[LDA] ordered PbZr0.6Ti0.4O3 [R3m, No. 160], -2.4% biaxial strain parallel to (0001): calculated energy band gap = 2.61 eV
[PBE] IrCoAl2 [Fm-3m]: heat of formation = -0.78 eV per atom
[BLYP] S3Sb2, 2D sheet, uniaxially strained by +1.6% along a shortest lattice vector, transverse dimensions unchanged: VBM depth below vacuum = 5.76 eV
[LDA] V2Co3Cu3 [C2/m], -1.5% uniaxial strain along [001]: DOS within ~0.2 eV of EF = 0.636 states/eV per atom
[PET-OMat-S (machine-learned potential)] NaCl-type GdN, -3% biaxial strain parallel to (001): cell volume per atom = 14.9 Å^3/atom [observed: unstrained GdN (Fm-3m): volume = 15.62 Å³/atom (diffraction)]
[PBE] MoSnS4 [P-4m2]: calculated energy band gap = 0.00 eV
[PET-OMat-S (machine-learned potential)] CoMoTi [Ima2, No. 46], +1.2% biaxial strain parallel to (100): cell volume per atom = 14.4 Å^3/atom
[PBEsol] O8Sc2TaV [I-4, No. 82], +3% biaxial strain parallel to (001) (remark: doubtful): hole effective mass (harmonic mean over directions) = 1.954 m_e
[PET-OMat-S (machine-learned potential)] zinc-blende InN, (001)-plane biaxial strain: -3%, cell clamped out of plane: elastic strain energy = 25.36 meV/atom, mean biaxial stress (tension positive) = -8.957 GPa
[PBE] GeSi3 [Imm2]: lowest zone-center optical phonon frequency (negative if imaginary) = 79.68 cm^-1
[LDA] AsIn3NSb [P3m1, No. 156], (0001)-plane biaxial strain: +1.6%, cell clamped out of plane: DOS within ~0.4 eV of EF = 0.159 states/eV per atom
[LDA] CaCdZn10 [P6/mmm, No. 191], +1.2% [11-20] uniaxial strain: calculated energy band gap = 0.00 eV
[PBEsol] NaCuS [P4/nmm] (remark: without LO-TO splitting): highest optical phonon frequency at Γ = 269 cm^-1
[revPBE] ordered Hf0.5Ti0.5STe0.25Se0.75, 2D sheet, uniaxial Δa/a0 = +0.75%, with a the shortest lattice vector (remark: doubtful: the gap is so narrow that the bands may be crossed or inverted): calculated min. direct gap = 0.096 eV
[PBE] Cd6S3Se2Te [Cm, No. 8], -0.5% biaxial strain parallel to (001): effective mass of electrons = 0.08 m_e
[LDA] ordered GaP0.25As0.5Sb0.25 [P3m1, No. 156] (remark: without LO-TO splitting): highest optical phonon frequency at Γ = 355 cm^-1
[GFN1-xTB (tight binding)] SSeZr, 2D sheet, in-plane strain: +3%, biaxial: effective mass of electrons = 1.27 m_e
[PET-MAD-S 1.6 (machine-learned potential)] MgTi11Si8 [P4/m]: bulk modulus = 125 GPa
[PBE+U] GdNi3Al9 [R32]: heat of formation = -0.52 eV per atom
[PBEsol] PdPt3 [P4/mmm, No. 123]: in-plane ρ0 × λ (⊥ c) = 3.914 10⁻¹⁶ Ω m², ρ0λ along c = 4.263 10⁻¹⁶ Ω m²
[r²SCAN+D3(BJ)] ordered Sb2Se1.5Te1.5 [P-1, No. 2], +1% biaxial strain parallel to (001): cell volume per atom = 30.2 Å^3/atom
[PBE] BiBr2F2Na [P4mm, No. 99], +2% biaxial strain parallel to (001): elastic strain energy = 2.208 meV/atom, mean biaxial stress (tension positive) = 0.972 GPa
[HSE06@PBE] Mg5O7Zn2 [C2/m, No. 12], uniaxially strained by +4.5% along [010], zero transverse strain: calculated energy band gap = 4.66 eV
[r²SCAN] S3Se3Sn2Zr, 2D sheet, in the unit cell of TiSn2S3Se3: mean distance to the closest neighbouring atom = 2.580 angstrom, thickness between the outermost atoms = 3.045 angstrom, mean bond length between the Zr site and its 3 nearest neighbours = 2.511 angstrom
[MACE-MPA-0 (machine-learned potential)] Li2TaAsO6 [P4/m]: single-crystal elastic constant C44 = 86.17 GPa, Poisson's ratio (Hill) = 0.215, isotropic aggregate VP = 7.193 km/s, transverse elastic wave velocity in the polycrystal = 4.334 km/s, Debye temperature from elastic constants = 648.9 K
[MACE-MPA-0 (machine-learned potential)] HfO9Sr3Ti2 [P4/mmm, No. 123] (remark: without LO-TO splitting): highest optical phonon frequency at Γ = 804 cm^-1
[rev-vdW-DF2] ordered W0.5Mo0.5Se0.25S1.75 [Cm, No. 8] (remark: doubtful: it includes the strain energy of another functional's geometry): heat of formation = -0.94 eV per atom
[PBE] Mo2W [Fmmm, No. 69]: DOS within ~0.2 eV of EF = 0.548 states/eV per atom, average electron speed at the Fermi level = 7.549 10⁵ m/s
[PBE] CHf2N [R-3m, No. 166]: theoretical density = 13.06 g/cm3, mean distance to the closest neighbouring atom = 2.294 angstrom, cell length a = 3.253 angstrom, lattice parameter c = 15.94 angstrom, mean bond length between the Hf site and its 6 nearest neighbours = 2.300 angstrom
[HSE06] ordered ZrSeTe0.25S0.75, 2D sheet (remark: doubtful): electron affinity = 5.02 eV
[PBEsol] SrFe2P4O14 [P-1], spins ferromagnetic: net magnetic moment μ = 0.48 μB/atom
[PBEsol] cubic perovskite Br3CaCs: calculated min. direct gap = 4.638 eV